Computed values

* wurtzite-derived BeSiN₂, P = 5 GPa: DD-PBE0 calculated smallest direct gap 7.302 eV
* SrPd2P2 (I4/mmm): LAK (remark: doubtful: it includes the strain energy of another functional's geometry) formation energy -0.79 eV/atom
* Cs₂SrH₄ (I4/mmm, no. 139): r²SCAN average volume per atom 26.2 A^3/atom
* monoclinic Ba₂BiTaO₆, [001] axis strained uniaxially by -2%: HSEsol calculated smallest direct gap 3.465 eV [experiment: Ba2BiTaO6 (R-3): band gap 3.2 eV (film, 40 nm, optical absorption)]
* Ni₂Ag₃ (R3̄m, no. 166): HISS (remark: doubtful) average volume per atom 15.5 A^3/atom
* LiVCoAl (F4̄3m, no. 216): B1WC calculated smallest direct gap 1.527 eV
* Y₃InO (Pm3̄m, no. 221): HISS (remark: without LO-TO splitting) ω_max(Γ) 390 cm⁻¹
* ZnCN₂ (R3̄m, no. 166): rVV10 (remark: doubtful) directionally averaged hole effective mass (harmonic mean) 0.895 m0